Simulation summary

Within r2SCAN+SOC, V5Cu in Cmmm is found to have a density of states within about 0.2 eV of the Fermi energy of 1.005 states/eV per atom. Within HISS, TlTeS in Cmcm (at 4.5 GPa) (remark: doubtful: it relaxed to a cell whose proportions differ from the given one's by over 8%) is found to have a calculated energy gap of 0.00 eV. Within PBEsol, CuGaO2 in I-42d is found to have a formation enthalpy of -1.20 eV per atom. BeCd2S3 in P-3m1 was studied in HSE06, where its atomic volume equals 17.5 Å^3/atom. V2Os in P-3m1 was studied in HSE06, where its lowest optical phonon frequency at Γ (imaginary shown as negative) equals 172.8 cm-1. Within HSE06, InGaSSe2 in Cc is found to have an average distance between Ga and its 4 nearest neighbours of 2.395 Å and an average distance between In and its 4 nearest neighbours of 2.576 Å. Within r2SCAN, NbVPd8 in Cmmm is found to have an atomic volume of 15.0 Å^3/atom. MgV2O6 in C2/m was studied in PBEsol, where its atomic volume equals 13.2 Å^3/atom. As measured, it has a volume of 11.28 Å³/atom (diffraction). Within r2SCAN, tetragonal BiOBr in P4/nmm is found to have an atomic volume of 21.9 Å^3/atom. Measurements on it find a volume of 20.64 Å³/atom (diffraction). Within r2SCANh, Cu2HgSnS4 in I-42m (-0.75% (001) biaxial strain) is found to have a calculated smallest valence-to-conduction band gap at the same k-point of 0.602 eV. In the lab, unstrained Cu2HgSnS4 (I-42m) shows a band gap of 0.9 eV (powder, diffuse reflectance). Within HSE06, HgCd3O4 in Pmmm (+1.5% uniaxial strain parallel to [010]) is found to have a calculated energy gap of 0.00 eV. CaIn2Ga2 in P-3m1 was studied in PBEsol (remark: without LO-TO splitting), where its maximum zone-center phonon frequency (no LO-TO splitting) equals 193 cm-1. hexagonal MoP (-1% (11-20) biaxial strain) was studied in HSE06, where its lowest optical phonon frequency at Γ (imaginary shown as negative) equals 430.5 cm-1. TiTaGaC in P-3m1 was studied in PBEsol, where its c33 equals 307.0 GPa, its c44 equals 133.6 GPa, its VRH Poisson's ratio equals 0.220, its longitudinal sound speed in the polycrystalline material equals 6.031 km s⁻¹, its polycrystalline transverse sound velocity equals 3.612 km s⁻¹ and its θD from elastic constants equals 497.6 K. Within r2SCAN, Y3NiAl3Ge2 in P-62m is found to have a density of states within about 0.2 eV of the Fermi energy of 0.472 states/eV per atom. Within r2SCAN+D3(BJ), PdNb2S4Te2 in C2/m is found to have a density of states within about 0.4 eV of the Fermi energy of 0.218 states/eV per atom and a maximum phonon frequency at Γ (simulation cell) of 370.7 cm-1. Within LC-ωPBE, TlAlMo2O8 in P-3m1 is found to have a calculated energy gap of 11.07 eV. Hf2V3Pt in R-3m (-0.75% uniaxial strain parallel to [0001]) was studied in r2SCAN (remark: without LO-TO splitting), where its maximum zone-center phonon frequency (no LO-TO splitting) equals 334 cm-1. BaAgAl6 in P4/mmm was studied in HSE06 (remark: doubtful: it includes the strain energy of another functional's geometry), where its formation enthalpy equals -0.19 eV per atom. Within MACE-MPA-0 (machine-learned potential), LiCaP in P63/mmc is found to have a lowest optical phonon frequency at Γ (imaginary shown as negative) of 63.47 cm-1. Within LDA, Pb3SnS2Se2 in Cmmm (at 6 GPa) is found to have an atomic volume of 23.6 Å^3/atom. Within WC, Al in Fm-3m (-1.2% uniaxial strain parallel to [111]) is found to have an atomic volume of 16.1 Å^3/atom. In experiments on unstrained Al (Fm-3m), the volume is 16.60 Å³/atom (diffraction). Within r2SCAN, SnHfO3 in R3m (-1.5% (0001) biaxial strain) is found to have a relative change in the (0001) interplanar spacing of 1.524 %. Zn2FeH6 in Fm-3m was studied in PBEsol, where its VRH Poisson's ratio equals 0.357, its longitudinal sound speed in the polycrystalline material equals 5.337 km s⁻¹, its polycrystalline transverse sound velocity equals 2.515 km s⁻¹ and its θD from elastic constants equals 451.0 K.